Calculated properties

We ran HSE06 on tetragonal AgHF2 (P4/mbm, tetragonal) and found that its calculated bandgap energy is 3.44 eV.
When luzonite-type In0.25Ga0.75As is calculated with HSE06, the calculated bandgap energy is 1.00 eV. When In0.25Ga0.75As (alloy, F-43m) is measured, the band gap is 1.18 eV (film, strained on GaAs, optical measurement).
When orthorhombic Ac-Cu compound AcCu3 (Immm, orthorhombic) is calculated with r²SCAN+rVV10, the calculated bandgap energy is 0.00 eV.
We ran HSE06 on cubic dysprosium gallium oxide Dy5Ga3O12 (Ia-3d, cubic) (remark: 4f levels left out) and found that its calculated bandgap energy is 4.95 eV.
We ran HSE06 on MgC2 (P42/mnm) and found that its calculated bandgap energy is 3.73 eV.
We ran HSE06 on hexagonal Ge3Sb2O9 (P63/m, hexagonal) and found that its calculated bandgap energy is 4.53 eV.
When triclinic Ta3Zn4Sr8SbO20F4 (P1, triclinic) is calculated with HSE06, the calculated bandgap energy is 4.90 eV.
We ran DD-RSH-CAM with spin-orbit coupling on trigonal yttrium copper telluride YCuTe2 (P3m1, trigonal) and found that its calculated bandgap energy is 0.96 eV. Experiment gives YCuTe2 (low-temperature trigonal, P-3m1) a band gap of 0.6 eV (ceramic).
When KGdH4 (Pnma) is calculated with HSE06, the calculated bandgap energy is 3.86 eV.
We ran r²SCAN+rVV10 on CaMg2Mn2(CN2)5 (P-1) and found that its calculated bandgap energy is 2.58 eV.
We ran HSE06 on RbY5Te14 (C2/c) and found that its calculated bandgap energy is 0.00 eV.
When monoclinic magnesium gallium selenide Mg5Ga2Se8 (P2, monoclinic) is calculated with r²SCAN, the calculated bandgap energy is 2.08 eV.